Calculated properties

With r²SCAN, we obtain for Fe2Co3Ge [P-3m1] an average phonon frequency of the Fe atoms of 230 1/cm, an average phonon frequency of the Co atoms of 219 1/cm and an average phonon frequency of the Ge atoms of 189 1/cm.
With r²SCAN, we obtain for monoclinic Sr2(SO3)(SO4) [Cm] an elastic tensor component C46 of 12.7 GPa.
With r²SCAN, we obtain for rhombohedral KAl(CO3)2 [R-3] (calculated at 600 K) a median mean free path of heat carriers of 6.1 nm, a median speed of heat-carrying phonons of 3.3 km s⁻¹ and a median relaxation time of heat-carrying phonons of 1.8 ps.
With r²SCAN+U and HSE06, we obtain for trigonal SrFeRuO6 (strontium iron ruthenium oxide) [P312] a frequency of the highest polar LO mode of 689 1/cm.
Calculations on monoclinic CaYBiSe4 (calcium yttrium bismuth selenide) [P2/m] (calculated at 300 K) with r²SCAN+rVV10 yield a third- to second-order force ratio F_3/F_2 in percent at classical thermal displacements of 19, a four-phonon percentage of the total scattering rate of heat-carrying phonons of 8 and an off-diagonal contribution to lattice thermal conductivity in percent of 5.
Experiment gives Ba2YCu4O8 (Cmmm) a volume of 13.42 Å³/atom (11 K, diffraction). With r²SCAN, we obtain for Y-124 (Ba2YCu4O8) an atomic volume of 13 Å³ per atom.
Calculations on LaMg3Sb3 [R-3] with r²SCAN with spin–orbit coupling (remark: The undoped crystal's own electrons and holes change the coefficient by 10 μV/K or more up to 10¹⁸ per cm³ at 900 K, and the second set's often at heavier doping and lower temperature too. Those values hang on the gap, and on giving electrons and holes the same relaxation time. r2SCAN usually makes a gap too narrow. HSE06 gives these bands a gap of 0.97 eV) yield an undoped thermopower at 600 K with ∇T along a of -267 μV/K, an undoped thermopower at 900 K with ∇T along a of -169 μV/K, a thermoelectric power of the undoped crystal parallel to the c axis at 600 K of 801 μV/K and a thermoelectric power of the undoped crystal parallel to the c axis at 900 K of 568 μV/K.
Calculations on electrons in KLi2As [Pmmn] with HSE06 with spin–orbit coupling yield a largest ratio of power factor to scattering time at 300 K of 2.1 ×10¹⁰ W/(m K² s), a largest ratio of power factor to scattering time at 600 K of 5.9 ×10¹⁰ W/(m K² s) and a largest ratio of power factor to scattering time at 900 K of 11 ×10¹⁰ W/(m K² s).
With r²SCAN, we obtain for Cu2O(SeO3)-II a distance to the convex hull of 0.0 meV/atom, a cohesive energy per atom of 3.89 eV atom⁻¹ and a calculated density of 5.08 g/cm³.
With r²SCAN, we obtain for monoclinic Ga2S3 a refractive index with the optical electric field at polar angle 67° from the z-axis and azimuthal angle 0° from the x-axis of 2.307, a refractive index for polarisation parallel to the b-axis of 2.338 and a refractive index with the optical electric field at polar angle 23° from the z-axis and azimuthal angle 180° from the x-axis of 2.367.
Calculations on cubic Ba2CoMoO6 (barium cobalt molybdenum oxide) [Fm-3m] (calculated at 600 K) with r²SCAN+U yield a third- to second-order force ratio F_3/F_2 in percent at classical thermal displacements of 23, a four-phonon percentage of the total scattering rate of heat-carrying phonons of 15 and an off-diagonal contribution to lattice thermal conductivity in percent of 15.
With r²SCAN, we obtain for triclinic In4Sn3O12 (indium tin oxide) [P1] a frequency of the highest polar LO mode of 716 1/cm.